First-principles data

Compound & Symmetry & System & Theory & Remark & Result & experimental value \\
\hline
spinel CdCr2O4 & Fd-3m & - & r²SCAN+rVV10, with HSE06's ε∞ & - & static ε$_{r}$ 9.8 & - \\
chalcopyrite CdGeP$_{2}$ & I-42d, No. 122 & - & PBE & - & E$_{f}$ -0.12 eV atom⁻¹ & formation enthalpy -97.2 kJ/mol \\
LiBO$_{2}$ & P2$_{1}$/c, No. 14 & - & HSE06 & - & lattice constant a 5.668 angstrom; unit-cell edge length b 4.352 angstrom; cell length c 6.611 angstrom; β angle 110.40 ° & a = 5.853, b = 4.346 Å (monoclinic, infinite BO2 chains, single crystal, P2_1/c setting, single-crystal XRD, on the paper's own axes) \\
NaBO$_{2}$ & R-3c, No. 167 & - & PBE0 & - & computed energy band gap 6.67 eV & - \\
alpha-SnSe & - & - & revPBE+D3 & - & V/N 25.6 Å³/atom & SnSe (Fm-3m): volume 27.27 Å³/atom (diffraction) \\
rocksalt BaTe & - & - & r²SCAN+rVV10 & - & E$_{f}$ -2.11 eV atom⁻¹ & formation enthalpy -269.6 kJ/mol \\
Fe$_{5}$Y$_{3}$O$_{12}$ garnet & - & - & PBEsol+U & on the crystal relaxed again in that, with a U of 3.5 eV on Fe & high-frequency dielectric constant 5.88 & electronic permittivity 5 (garnet, approximate value) \\
CsTa3O12Se2 & P-3m1 & structure relaxed at the r²SCAN level & DD-r²SCANH with spin-orbit coupling & - & computed minimum vertical gap between the valence and conduction bands 5.28 eV & - \\
Th$_{3}$N$_{4}$ & R-3m, No. 166 & - & PET-OMATPES (a learned potential that was trained on r²SCAN), at its own relaxed structure and not DFT's & - & E$_{f}$ -1.85 eV atom⁻¹ & formation enthalpy -1315 kJ/mol (298 K) \\
NiYGe$_{3}$ & Cmmm, No. 65 & - & r²SCAN & - & V/N 17.9 Å³/atom & - \\
orthorhombic ZnSb & - & - & HSE06+D3 & - & T$_{D}$ 273 K & Debye temperature 225 K (orthorhombic, 80 K) \\
KAsSe$_{2}$ & Cc, No. 9 & - & r²SCAN & - & lattice constant a 7.841 angstrom; unit-cell edge length b 10.750 angstrom; cell length c 12.761 angstrom; β angle 108.08 ° & - \\
Ni3Sn-type InSc$_{3}$ & - & - & BEEF-vdW & - & spin moment per Sc atom 0.40 μ_B & ordered moment 0.045 μB (for Sc, zero-field magnetization extrapolated to T = 0) \\
ZnCo2O4 & Fd-3m & - & revPBE+D3 & - & E$_{f}$ -1.12 eV atom⁻¹ & - \\
Hg$_{3}$Bi$_{2}$S$_{2}$Cl$_{8}$ & C2/m, No. 12 & - & PBEsol & - & V/N 26.4 Å³/atom & volume 26.40 Å³/atom (293 K, diffraction) \\
α-PtTi & - & - & optB86b-vdW & - & V/N 15.4 Å³/atom & PtTi (Pm-3m): volume 16.26 Å³/atom (diffraction) \\
Rh$_{2}$Gd & Fd-3m, No. 227 & - & BEEF-vdW & - & spin moment per Gd atom 6.99 μ_B & - \\
SbF$_{3}$ & Ama2, No. 40 & - & r²SCANh & - & computed energy band gap 5.77 eV & optical gap 4.3 eV (UV-vis-NIR absorption edge) \\
Fe$_{2}$YbO$_{4}$ & R-3m, No. 166 & - & optB88-vdW & in its own antiferromagnetic order & magnetic moment per atom 0.00 μ_B/atom & - \\
β-CdTeO$_{3}$ & Pnma, No. 62 & - & BLYP & - & V/N 16.9 Å³/atom & volume 14.95 Å³/atom (293 K, diffraction) \\
spinel Rh$_{2}$CuS$_{4}$ & - & - & revPBE+D3 & - & longitudinal elastic wave velocity 5.44 km/s; transverse sound velocity v$_{t}$ 2.37 km/s; T$_{D}$ 314 K & - \\
filled skutterudite Fe$_{4}$PrP$_{12}$ & - & - & HSEsol & - & modulus of elasticity in shear (isotropic) 140 GPa; aggregate Young's modulus 334 GPa; isotropic Poisson's ratio 0.196; elastic modulus C$_{11}$ 382 GPa; elastic modulus C$_{12}$ 84.0 GPa; elastic modulus C$_{13}$ 84.0 GPa & - \\
RhGd & Pm-3m, No. 221 & - & PET-OMATPES (a learned potential that was trained on r²SCAN), at its own relaxed structure and not DFT's & - & V/N 20.5 Å³/atom & volume 20.27 Å³/atom (diffraction) \\
Ru$_{3}$Ba$_{4}$O$_{10}$ & Cmce, No. 64 & - & vdW-DF-cx & - & lattice constant a 5.721 angstrom; unit-cell edge length b 13.212 angstrom; cell length c 12.982 angstrom & a = 5.776, b = 13.271, c = 13.083 Å (single crystal, 295 K, single-crystal X-ray diffraction, on the paper's own axes) \\